Simulation summary

Formula  Space group  System  Functional  Remark  Result  expt.
Al5As6Ga  No. 25  ε_biax = +2.4% in the (001) plane  GFN1-xTB (tight binding)  -  volume 22.4 Å³/atom  -
InS  No. 58  -  GLLB-SC  -  hole mass (harmonic mean over directions) 0.608 m_e  -
Hg2PbS2Se  No. 36  -  revTPSS  -  electron effective mass 0.88 m_e  -
FeMn4Ni4Pt  No. 99  ε_biax = -0.8% in the (001) plane  GGA-PBEsol  -  volume 12.0 Å³/atom  -
As2CsS7V  No. 5  -  GGA-PBEsol  -  formation energy -0.44 eV/atom  -
C4N5S3  No. 2  +2% axial strain in the [010] direction  HSE06+D3(BJ)  -  density of states within about 0.4 eV of the Fermi level 0.151 states/eV per atom  -
Br4Si  No. 15  under 8 GPa  SCAN0  -  calculated smallest direct gap 6.386 eV  -
Al2La3O9Ti  No. 164  ε_biax = +1.5% in the (11-20) plane  PBEsol+DMFT  -  largest lasting moment of a d shell in the paramagnet 0.904 μB; largest instantaneous moment of a d shell 1.358 μB  -
Mo2SeTe7W2  No. 156  -1% axial strain in the [1-100] direction  evGW0@PBEsol  -  calculated smallest direct gap 0.983 eV  -
GaMgNi2  No. 131  -  HSE  doubtful: it includes the strain energy of another functional's geometry  energy relative to the Fm-3m order 11.56 meV/atom  -
CuGa4InSe8  No. 111  -  GGA-PBEsol  -  shear modulus (Hill average) 22.99 GPa; Young's modulus (Hill average) 58.47 GPa; elastic constant C11 64.77 GPa; elastic constant C12 42.05 GPa; elastic constant C13 28.91 GPa  -
HgMn3Se3Te  No. 156  -  HISS  not the ground state  magnetic moment 1.88 μB/atom  -
Fe2GeRh3  No. 164  -  r²SCAN  -  magnetic moment 1.37 μB/atom  -
CO2  No. 136  under 2 GPa  HSE06+D3  -  volume 12.9 Å³/atom  CO2 (Pa-3) at ambient pressure: volume 14.82 Å³/atom (150 K, diffraction)
CsLaSTe  No. 160  -  r²SCAN  -  formation energy -1.96 eV/atom  -
Ni3Pd8Pt  No. 1  uniaxial strain ∥ [100]: +1.6%, transverse dimensions constant  GGA-PBEsol  -  density of states within about 0.4 eV of the Fermi level 1.603 states/eV per atom; spin polarisation near the Fermi level -42.42 %; largest spin moment on one atom 0.944 μB; energy relative to the unstrained cell 2.842 meV/atom; uniaxial stress, positive in tension 4.072 GPa  -
W4Zr5  No. 139  -  PET-OMAD-S (machine-learned potential)  -  lowest optical phonon at the zone centre (negative if imaginary) 67.12 cm⁻¹  -
Cs2NaScCl6 double perovskite  Fm-3m  +2% biaxial strain in the (001) plane  rSCAN  doubtful  hole mass (harmonic mean over directions) 1.809 m_e  -
Ge2O6SnZn  No. 146  -  MS2  doubtful: it includes the strain energy of another functional's geometry  formation energy -1.64 eV/atom  -
Ba2NiAl  R3m  on the lattice of Ba2IrAl  GGA-PBEsol  -  mean distance to the nearest neighbour 2.911 Å; mean distance from the Ni site to its 3 nearest neighbours 2.507 Å  -
Au4NiY  No. 216  lattice parameters set to YPdAu4 values  rSCAN  -  density of states within about 0.2 eV of the Fermi level 0.668 states/eV per atom  -
Ru2Pt2Ni5  C2/m  on the lattice of Fe2Pt2Ni5  GGA-PBEsol  -  calculated band gap 0.00 eV  -
Mg5Zr4  No. 139  -  HSE  -  bulk modulus 61 GPa  -
AuV  No. 221  -  PBEsol+SOC  -  magnetic moment 1.18 μB/atom  -